With PBEsol, we obtain for In4Ga2P3As3 (Cm) (+2% uniaxial strain along [001]) a strain energy of 1.919 meV/atom and a uniaxial normal stress (compression negative) of 1.292 GPa.

Experiment gives AlP (F-43m) at ambient pressure a band gap of 2.45 eV (300 K, indirect). With B3PW91, we obtain for 2H-AlP (at a pressure of 8 GPa) a computed bandgap energy of 3.2 eV.

Calculations on a sheet of PtSeTe (biaxially strained in plane by +1%) with LDA (VWN) yield an average DOS within approximately ±0.2 eV of the Fermi level of 0.309 states/eV per atom.

Experiment gives Al0.75Ga0.25N (alloy, wurtzite, P63mc) a band gap of 5.25 eV (film, 300 K, deep-UV photoluminescence). Calculations on GaAl3N4 (P3m1) (-1.5% biaxial strain in the (0001) plane) with mBJ yield a computed min. direct gap of 4.420 eV.

With PBE, we obtain for HfGe₂SiO₈ (No. 143) a computed bandgap energy of 4.2 eV.

Calculations on SnTiPb₂O₆ (No. 107) with SevenNet-l3i5 (machine-learned potential) (remark: without LO-TO splitting) yield a highest Γ-point phonon frequency of 743 1/cm.

Calculations on V₂Ni₂CaO₈ (No. 148) with PBE+U yield a maximum atom-resolved spin moment of 1.770 μB.

Calculations on ReWS₄ (No. 187) with PBE+D3(BJ) yield an atomic volume of 17 Å3/atom.

Calculations on a sheet of TaS₂ (biaxially strained in plane by -1.6%) with r²SCAN yield a computed bandgap energy of 0.0 eV.

Calculations on Al₅Ni₂Rh₅Ti₂ (No. 99) with PBEsol yield an average DOS within approximately ±0.4 eV of the Fermi level of 0.584 states/eV per atom.

Calculations on Li₃Ag (No. 194) with LDA (remark: doubtful: it includes the strain energy of another functional's geometry) yield a ΔE_f of -0.1 eV atom⁻¹.

Calculations on PbZnSSe (P3m1) with vdW-DF2 (remark: without LO-TO splitting) yield a highest Γ-point phonon frequency of 270 1/cm.